DFT results

DFT (LDA) gives Ba2SiGe (space group Amm2) a calculated band gap E_g of 0.00 eV.
PET-OMAD-S (machine-learned potential) gives PdCuGa2 (space group P4/mmm) a formation enthalpy of -0.33 eV atom⁻¹.
As measured, AgAlS2 (P3m1) has a volume of 18.14 Å³/atom (diffraction). DFT (PBEsol) gives silver aluminum sulfide (space group R-3m) a V/N of 19.3 Å^3/atom.
HSE06+D3(BJ) gives HfPbSe3Te (space group P3m1) ((0001)-plane biaxial strain: +2.4%, cell clamped out of plane) a calculated band gap E_g of 0.00 eV.
DFT (PBEsol) predicts that TiNbMoRu (space group F-43m) has an average DOS within approximately ±0.2 eV of the Fermi level of 0.761 states/eV per atom, a mean Fermi velocity ⟨v_F⟩ of 4.116 10⁵ m/s, an arithmetic mean of the Voigt and Reuss shear moduli of 98.01 GPa, a Young's modulus (Voigt–Reuss–Hill average) of 257.3 GPa, an elastic stiffness constant C11 of 409.2 GPa and an elastic stiffness constant C12 of 138.8 GPa.
r2SCANh predicts that AuBiOSe (space group P4/nmm) (keeping the AgBiOSe lattice) has a calculated band gap E_g of 0.66 eV.
SevenNet-0+D3(BJ) (machine-learned potential) gives magnesium silicide (space group Fm-3m) ((111)-plane biaxial strain: +2%, cell clamped out of plane) a wavenumber of the lowest-lying optical phonon at the Brillouin zone centre (negative if imaginary) of 205.7 1/cm.
r2SCAN+rVV10 predicts that FeIr2Rh (space group I-4m2) (under 4 GPa pressure) has an average DOS within approximately ±0.2 eV of the Fermi level of 0.692 states/eV per atom, a mean Fermi velocity ⟨v_F⟩ of 4.084 10⁵ m/s, a spin polarization near the Fermi level of 8.72 % and a largest local spin magnetic moment μ_spin of 3.211 μB.